sodium zinc phosphide (NaZnP) (P4/nmm, #129)
functional: DFT-HSE06
V/N: 18.9 Å³ per atom

SrCaTe<sub>2</sub>O<sub>6</sub> (P1, #1)
functional: DFT-r2SCAN
V/N: 16.6 Å³ per atom

Zr2Sn (P4/nmm)
functional: DFT-PBE
V/N: 23.1 Å³ per atom

potassium strontium phosphide (KSrP) (P6<sub>3</sub>/mmc, #194)
functional: r2SCAN+rVV10
V/N: 27.6 Å³ per atom

PbAgSF (P4/nmm, #129)
functional: r2SCAN+rVV10
V/N: 18.6 Å³ per atom

CaPdGa3 (Cmcm)
functional: DFT-r2SCAN
V/N: 19.0 Å³ per atom

rubidium rhodium arsenide (RbRhAs) (P4/nmm, #129)
functional: r2SCAN+rVV10
V/N: 30.1 Å³ per atom

Th<sub>2</sub>CTe (R-3m, #166)
functional: vdW-DF3-opt2
V/N: 24.5 Å³ per atom

magnesium aluminum antimonide (MgAlSb) (I4/mmm, #139)
functional: DFT (LDA)
V/N: 21.5 Å³ per atom

PdAg intermetallic (P4/nmm, #129)
functional: DFT-PBEsol
V/N: 15.5 Å³ per atom

TaVAl<sub>6</sub> intermetallic (Cmmm, #65)
functional: DFT-r2SCAN
V/N: 15.1 Å³ per atom

titanium manganese boride (TiMn<sub>2</sub>B<sub>4</sub>) (Immm, #71)
functional: DFT-r2SCAN
V/N: 8.5 Å³ per atom

chalcopyrite MgSiN<sub>2</sub> (I-42d, #122)
functional: r2SCAN+rVV10
V/N: 10.5 Å³ per atom

MgSe<sub>2</sub>O<sub>5</sub> (Pbcn, #60)
functional: DFT-HSE06
V/N: 13.5 Å³ per atom

rubidium strontium gold antimonide (RbSrAu<sub>2</sub>Sb<sub>2</sub>) (P-6m2, #187)
functional: r2SCAN+rVV10
V/N: 30.9 Å³ per atom

uranium molybdenum boride (UMoB<sub>4</sub>) (P6/mmm, #191)
functional: DFT-r2SCAN
V/N: 9.8 Å³ per atom

SrCsHTe (P-6m2, #187)
functional: DFT-r2SCAN
V/N: 34.8 Å³ per atom

potassium scandium chloride (KScCl<sub>4</sub>) (Cmcm, #63)
functional: r2SCAN+rVV10
V/N: 27.6 Å³ per atom

W<sub>2</sub>PbO<sub>2</sub>Cl<sub>6</sub> (Immm, #71)
functional: r2SCAN+rVV10
V/N: 20.7 Å³ per atom

thallium niobium telluride (TlNbTe<sub>2</sub>) (R3m, #160)
functional: vdW-DF3-opt2
V/N: 27.4 Å³ per atom

ScGeH (Cmcm, #63)
functional: DFT-r2SCAN
V/N: 13.2 Å³ per atom

Rh<sub>5</sub>Mg<sub>2</sub>SiB<sub>2</sub> (P4/mbm, #127)
functional: DFT-r2SCAN
V/N: 12.4 Å³ per atom

BaTh2C6 (C2/m, No. 12)
functional: vdW-DF3-opt2
V/N: 17.0 Å³ per atom

copper mercury aluminum sulfide (CuHgAlS<sub>3</sub>) (Pmm2, #25)
functional: DFT-HSE06
V/N: 21.0 Å³ per atom

elpasolite-type N<sub>2</sub>H<sub>8</sub>NaAlF<sub>6</sub>
functional: DFT-r2SCAN
V/N: 8.1 Å³ per atom
lab value: volume 8.07 Å³/atom (295 K, diffraction)

NiCrI5 (Cm)
functional: r2SCAN+rVV10
V/N: 31.6 Å³ per atom

zirconium beryllium silicide (ZrBeSi) (I4<sub>1</sub>md, #109)
functional: DFT-r2SCAN
V/N: 14.6 Å³ per atom

potassium niobium selenide (KNbSe<sub>2</sub>) (P6<sub>3</sub>/mmc, #194)
functional: r2SCAN+rVV10
V/N: 22.6 Å³ per atom
lab value: volume 22.34 Å³/atom (diffraction)

IrBr2F2 (Cmmm)
functional: optB86b-vdW
V/N: 18.0 Å³ per atom

NaYSe2 (R-3m)
functional: r2SCAN+rVV10
V/N: 25.1 Å³ per atom

potassium copper silicide (K<sub>3</sub>CuSi<sub>4</sub>) (Ama2, #40)
functional: DFT-r2SCAN
V/N: 29.6 Å³ per atom

strontium gallium arsenide (Sr<sub>3</sub>Ga<sub>2</sub>As<sub>4</sub>) (C2/c, #15)
functional: r2SCAN+rVV10
V/N: 26.7 Å³ per atom